Simulation summary

Compound & Space group & System & Method & Remark & Atomic volume [Å³ per atom] & experimental value \\
\hline
Sc4RuCo2Zn & R-3m & - & PBEsol & - & 15.7 & - \\
Mn8V3CrIr4 & Pm-3m & - & r2SCAN & doubtful & 13.9 & - \\
tetragonal CoTa2 & I4/mcm, no. 140 & - & PET-OMAD-S (machine-learned potential) & - & 15.1 & volume 15.49 Å³/atom (diffraction) \\
cubic AuGeSb & F-43m, no. 216 & - & PBEsol & - & 22.9 & - \\
spinel Ti2MgO4 & - & -1.2% biaxial strain in the (111) plane & GFN1-xTB (tight binding) & - & 9.1 & - \\
rhombohedral Cu2PdMg4 & R-3m, no. 166 & - & PET-OMat-S (machine-learned potential) & - & 17.5 & - \\
Mg4ZnS5 & R3m & -1.5% uniaxial strain along [11-20] & SevenNet-l3i5 (machine-learned potential) & - & 22.4 & - \\
monoclinic tetraiodomethane & C2/c, no. 15 & - & PET-OMat-S+D3(BJ) (machine-learned potential) & - & 36.7 & - \\
alpha2-trititanium aluminide & - & +1.2% biaxial strain in the (10-10) plane & HSE06 & - & 16.6 & unstrained Ti3Al (P63/mmc): volume 16.72 Å³/atom (300 K, diffraction) \\
rhombohedral Al5In3Sb7As & R3m, no. 160 & - & PBEsol & - & 30.4 & - \\
TaMoN2 & Pmm2 & - & r2SCAN & - & 10.5 & - \\
orthorhombic ordered Sc0.2Al0.8N & Immm, no. 71 & - & PBEsol & - & 8.9 & - \\
monoclinic Ag2BaGeSSe3 & Cm, no. 8 & - & r2SCAN-L & - & 26.2 & - \\
Ag3Al5 & Cm & -1% biaxial strain in the (001) plane & PET-MAD-S 1.6 (machine-learned potential) & - & 16.2 & - \\
tetragonal Ta5Ti2 & I4/mmm, no. 139 & - & EAM (force field) & - & 18.0 & - \\
monoclinic NiCuPt10 & P2/m, no. 10 & - & HSE06 & - & 14.9 & - \\